First-principles data

| Formula | Symmetry | System | Method | Remark | Result | lab value |
|---|---|---|---|---|---|---|
| SnO2 | P6422 | - | DFT (r2SCAN) | - | E_form -1.36 eV per atom | SnO2 (tetragonal, P42/mnm): formation enthalpy = -580.7 kJ/mol (298 K) |
| zinc silicon nitride | R3m, no. 160 | (0001)-plane biaxial strain: +1.6% | PET-OMAD-S (machine-learned potential) | without LO-TO splitting | highest phonon wavenumber at q = 0 (without LO–TO splitting) 990 cm-1 | - |
| MoNbN | P3m1 | - | PET-OMat-S (machine-learned potential) | - | bulk modulus B 224 GPa | - |
| InB5P6 | Cm | - | PET-OMat-S (machine-learned potential) | - | VRH shear modulus G 85.44 GPa; E_Hill 207.7 GPa; ν (Hill average) 0.216; empirical-model Hv 12.90 GPa; longitudinal wave velocity of the polycrystalline aggregate 8.137 km/s; polycrystalline shear wave velocity 4.900 km/s | - |
| γ-N3Nb4 | - | - | LDA (VWN) | - | calculated band-gap energy 0.00 eV | NbN0.75 (alloy): band gap = 0 eV (metallic, no gap) |
| TaNbN2 | P-6m2 | - | DFT (PBE) | - | bulk modulus B 327 GPa | - |
| Sr3As4 | Fdd2 | on the lattice of Sr3P4 | WC | - | me* 0.29 mₑ | - |
| C5GeSi6 | Cm, no. 8 | -1.6% uniaxial deformation along [001] | CHGNet 0.3.0 (machine-learned potential) | - | strain energy 1.460 meV/atom; uniaxial normal stress (compression negative) -2.457 GPa | - |
| CoRhRu2 | P2/m, no. 10 | - | MACE-MPA-0 (machine-learned potential) | - | lowest optical phonon frequency at Γ (imaginary shown as negative) 80.06 cm-1 | - |
| MoSeTe | Pm, no. 6 | (001) biaxial strain, ε∥ = +1.6%, ε⊥ = 0 | rev-vdW-DF2 | - | directional harmonic mean hole mass ⟨1/mh*⟩⁻¹ 1.381 mₑ; strain energy 6.162 meV/atom; mean in-plane stress (negative in compression) 2.732 GPa | - |
| MoSSe | - | 2D slab | GFN1-xTB (tight binding) | - | directional harmonic mean hole mass ⟨1/mh*⟩⁻¹ 1.447 mₑ | - |
| BInZr2 | P6_3/mmc, no. 194 | - | MACE-MPA-0 (machine-learned potential) | - | c44 54.59 GPa; ν (Hill average) 0.299; longitudinal wave velocity of the polycrystalline aggregate 4.845 km/s; polycrystalline shear wave velocity 2.595 km/s; elastic Debye temperature θD 321.7 K | - |
| lithium indate | I4_1/amd, no. 141 | - | HSE06@PBE | - | calculated direct gap Eg,dir 4.032 eV | - |
| GaGe | I-4m2, no. 119 | - | DFT (r2SCAN) | - | E_form 0.24 eV per atom | - |
| dipotassium tritelluride | Pnma, no. 62 | - | PBE+D3(BJ) | - | cell volume per atom 36.2 Å³/atom | volume = 38.32 Å³/atom (diffraction) |
| Na2O6Si2Zn | Fdd2, no. 43 | +2.25% strain along [010], no Poisson relaxation | DFT (PBE) | doubtful | directional harmonic mean hole mass ⟨1/mh*⟩⁻¹ 6.293 mₑ | - |
| CuPt-ordered AlAs2Ga | - | - | HSE06@PBE | - | calculated direct gap Eg,dir 1.324 eV | - |
| C2Mg2O3Te3 | C2, no. 5 | - | PBE0@PBE | - | calculated band-gap energy 2.64 eV | - |
| BaO6Ru2Sr | Amm2, no. 38 | (001)-plane biaxial strain: +1.2% | DFT (PBEsol) | - | unit-cell edge length a 7.539 angstrom; b 3.279 angstrom; unit-cell parameter c 10.16 angstrom; density ρ 6.915 g/cc; average nearest-neighbor distance 2.115 angstrom; smallest first-neighbour distance of strontium 2.531 angstrom | - |
| tetragonal perovskite lead(II) titanate | - | +1.6% uniaxial deformation along [001] | revPBE | - | strain energy 0.191 meV/atom; uniaxial normal stress (compression negative) 0.549 GPa | - |
| Ga4NP2Sb | P-4m2, no. 115 | - | PET-OMAD-S (machine-learned potential) | - | lowest optical phonon frequency at Γ (imaginary shown as negative) 55.65 cm-1 | - |
| Hf2NbN3 | P-3m1 | +4.5% uniaxial strain along [0001], other dimensions held | PET-OMAD-S (machine-learned potential) | - | strain energy 27.17 meV/atom; uniaxial normal stress (compression negative) 16.21 GPa | - |
| HfSiO4 | Cmmm | - | SCAN | - | calculated band-gap energy 2.43 eV | HfSiO4 (amorphous): band gap = 6.0 eV |
| Br3Cs2I3Pb2 | Pmmm, no. 47 | at 2 GPa | DFT (PBE) | - | calculated direct gap Eg,dir 0.835 eV | Br3Cs2I3Pb2 (alloy, Pnma): band gap = 2.17 eV (film, 295 K, optical absorption) |